Computed values

With GGA-PBE, we obtain for NaO₉Sb₃ (P6/mmm, hexagonal) (-2% biaxial strain in the (0001) plane) a cell volume per atom of 14.3 Å³ per atom. Calculations on cristobalite-type BPO4 (I-4) (+0.75% biaxial strain in the (001) plane) with r²SCAN yield an out-of-plane strain normal to (001) of -0.423 %. Calculations on K₂NbO₆Ta (P4/mmm, tetragonal) (+1.8% shear strain between [001] and [100]) with PBEsol0 yield a theoretical smallest direct gap of 3.997 eV. With GGA-PBE, we obtain for CdPt₂Sr₂ (Immm, orthorhombic) an average DOS within approximately ±0.2 eV of the Fermi level of 0.440 states/eV per atom. Calculations on cobalt monoxide (P4₂/mmc, tetragonal) with GGA-PBEsol yield a cell volume per atom of 9.2 Å³ per atom. Experimentally, CoO (Fm-3m) has a volume of 9.65 Å³/atom (diffraction). With r²SCAN+rVV10, we obtain for Mo₃S₄Se₄V (P3m1, trigonal) an average DOS within approximately ±0.4 eV of the Fermi level of 0.075 states/eV per atom, a near-EF spin polarization of -31.38 % and a maximum site-projected spin moment of 0.993 μ_B. Calculations on CCo₂OPb (Fmmm, orthorhombic) with GGA-PBEsol (remark: doubtful: it includes the strain energy of another functional's geometry) yield a ΔHf of 0.10 eV/atom. Calculations on Ruddlesden-Popper strontium orthostannate (I4/mmm, tetragonal) (-1.6% biaxial strain in the (110) plane) with GGA-PBEsol yield a strain energy per atom of 5.982 meV atom⁻¹ and a mean in-plane normal stress in the tension-positive convention of -3.954 GPa. Calculations on a sheet of Hf2ZrTaSe8 (+1% uniaxial strain in its plane, at right angles to a shortest lattice vector) with GGA-PBEsol yield an electron work function of 5.06 eV. With r²SCAN, we obtain for Ag₃Au₃Sn₂ (P6̄m2, hexagonal) a ρ of 12.60 g cm⁻³, a mean nearest-neighbor separation of 2.946 angstrom, a cell parameter a of 6.068 angstrom, a lattice constant c of 4.761 angstrom and an average distance from the Au site to its 12 nearest neighbors of 2.993 angstrom. With DFT-LDA, we obtain for In₂MnO₆Ti (P6̄m2, hexagonal) (-1% uniaxial strain along [11-20]) a maximum site-projected spin moment of 3.117 μ_B, a strain energy per atom of 0.768 meV atom⁻¹ and a uniaxial stress (+ tensile, − compressive) of -1.941 GPa. With HSE06@PBE, we obtain for a 2D form of ordered InSe₀.₅S₀.₅ (+2.4% biaxial strain in its plane) (remark: doubtful) a conduction band minimum below the vacuum level of 4.52 eV. With GGA-PBE, we obtain for HfNiGe (F-43m) (+1% biaxial strain in the (001) plane) a min. optical phonon freq. at Γ (imag. as negative) of 182.1 cm^-1. Calculations on N₃Sc₂Y (I4/mmm, tetragonal) (+0.8% biaxial strain in the (001) plane) with GGA-PBEsol yield a cell parameter a of 3.300 angstrom, a lattice constant c of 13.74 angstrom, a ρ of 4.902 g cm⁻³, a mean nearest-neighbor separation of 2.215 angstrom, a smallest first-neighbour distance of yttrium of 2.333 angstrom and a maximum first-shell Y–neighbour separation r_max of 2.368 angstrom. With GFN1-xTB (tight binding), we obtain for SSeW (P6̄m2, hexagonal) a cell volume per atom of 17.9 Å³ per atom. Calculations on NiRu (Pmm2, orthorhombic) with r²SCAN yield an average DOS within approximately ±0.2 eV of the Fermi level of 1.190 states/eV per atom. With r²SCAN, we obtain for CN₂NbTi₂ (Amm2, orthorhombic) (+1% biaxial strain in the (100) plane) a theoretical bandgap energy of 0.00 eV. With GGA-PBE, we obtain for AlC₂GaMn₆ (Fm3̄m, cubic) (+1.6% uniaxial strain along [111]) a cell volume per atom of 11.2 Å³ per atom. With GGA-PBEsol, we obtain for CaGeMg (F4̄3m, cubic) (-3% biaxial strain in the (111) plane) a strain energy per atom of 13.19 meV atom⁻¹ and a mean in-plane normal stress in the tension-positive convention of -2.802 GPa. Calculations on mercury thiogallate (Ama2, orthorhombic) with PBE+D4 yield a theoretical smallest direct gap of 0.711 eV. Measurements on HgGa2S4 (I-4) find a smallest direct gap of 2.84 eV. With DFT-LDA, we obtain for a sheet of MnBi2Se2Te2 a harmonic mean of the directional hole effective masses of 0.235 mₑ and a maximum site-projected spin moment of 4.237 μ_B. With r²SCAN, we obtain for ordered PdGe₀.₂₅Si₀.₇₅ (P2₁, monoclinic) an average DOS within approximately ±0.4 eV of the Fermi level of 0.299 states/eV per atom. With GGA-PBE, we obtain for GeNiPtSi (Pmn2₁, orthorhombic) (+1.6% uniaxial strain along [001]) an average DOS within approximately ±0.2 eV of the Fermi level of 0.276 states/eV per atom. With RPBE, we obtain for tetragonal Ruddlesden-Popper Hf₂O₇Sr₃ a harmonic mean of the directional hole effective masses of 1.422 mₑ.